## CdGaInSe₂Te₂ (space group C2)
HSE06 results
formation energy: -0.60 eV/atom

## β-Ti3Au (space group Pm-3n)
HISS results
volume: 16.2 Å³/atom
lab value: volume = 16.54 Å³/atom (diffraction)

## Al₃GaN₃P (space group Amm2), under uniaxial strain of -1.5% in the [010] direction, other dimensions fixed
r2SCAN results
energy relative to the unstrained cell: 2.903 meV/atom
uniaxial stress, positive in tension: -4.765 GPa

## CdNiPbPt (space group F4̄3m)
r2SCAN-L results
volume: 18.1 Å³/atom

## AuBa₂FO₂ (space group R3̄m)
HSE06 results
calculated band gap: 3.50 eV

## germanium diarsenide (space group Pa3̄), at the lattice parameters of SiAs₂
HSE06 results
calculated band gap: 0.00 eV
lab value: unstrained GeAs2 (orthorhombic GeAs2 type, Pbam): band gap = 1.06 eV

## AsGaIn₂Sb₂ (space group I4̄m2)
PBEsol results
formation energy: -0.11 eV/atom

## Rb2AgBr3Cl (space group Amm2)
LDA results
density of states within about 0.2 eV of the Fermi level: 0.478 states/eV per atom